| crystal | symmetry | case | expt. | theory | computed Eg [eV] |
|---|---|---|---|---|---|
| wolframite-type ScNbO4 | P2/c | +3% biaxial strain in the (001) plane, other dimensions held | ScNbO4 (P2/c): optical gap 4.8 eV (from a fit with excitons, not a Tauc plot, at room temperature, by diffuse reflectance, on a powder) | DFT (r2SCAN) | 3.85 |
| tetragonal Li2Be2PSb | P4mm | - | - | SCAN | 0.82 |